Computed values

SnSiO<sub>4</sub> in P2<sub>1</sub>, no. 4 ((010) in-plane biaxial strain of -1.5%) was studied in PET-MAD-S 1.6 (machine-learned potential), where its atomic volume equals 14.2 A^3/atom.
monoclinic zirconium dioxide in P2<sub>1</sub>/c, no. 14 was studied in GGA-PBE, where its atomic volume equals 12.1 A^3/atom. In the lab, it shows a volume of 11.88 Å³/atom (diffraction).
Co<sub>4</sub>Cr<sub>7</sub>TaAs<sub>12</sub> in Pm, no. 6 was studied in GGA-PBE, where its highest spin moment of any atom equals 2.440 μ_B.
WO3 in P4/nmm was studied in GGA-PBE, where its atomic volume equals 14.3 A^3/atom. Experimentally, WO3 (P4/nmm) has a volume of 13.83 Å³/atom (diffraction).
CuAgCl<sub>2</sub> in R-3m, no. 166 (under 16 GPa pressure) was studied in GGA-PBEsol, where its cell length a equals 3.257 Å, its lattice parameter c equals 19.52 Å, its mass per unit volume equals 6.734 g/cm3, its mean distance to the closest neighbouring atom equals 2.426 Å, its distance from copper to the closest atom in its first coordination shell equals 2.361 Å and its longest Cu bond length in the first coordination shell equals 2.361 Å.
Within SevenNet-0 (machine-learned potential), Zr<sub>2</sub>SrBaO<sub>6</sub> in Amm2, no. 38 is found to have a formation energy per atom of -3.25 eV per atom.
Within GGA-PBE, Ga<sub>2</sub>MnTi in Cmmm, no. 65 (remark: doubtful: it includes the strain energy of another functional's geometry) is found to have a formation energy per atom of -0.26 eV per atom.
BiPd<sub>2</sub>La<sub>2</sub> in P4/mbm, no. 127 was studied in PBE+SOC, where its calculated VBM–CBM gap equals 0.00 eV.
HfGe4SiN8 in C2/m was studied in GGA-PBE (remark: doubtful: it includes the strain energy of another functional's geometry), where its formation energy per atom equals -0.25 eV per atom.
Within PET-OMat-S (machine-learned potential), a 2D sheet of WPCl (remark: without LO-TO splitting) is found to have a highest-frequency Γ mode without LO–TO splitting of 370 cm⁻¹.
tantalum arsenide (TaAs) in I4<sub>1</sub>md, no. 109 was studied in MACE-MPA-0 (machine-learned potential), where its K<sub>0</sub> equals 200 GPa.
PtCo3CuAl3 in P4mm was studied in PET-OMat-S (machine-learned potential), where its formation energy per atom equals -0.49 eV per atom.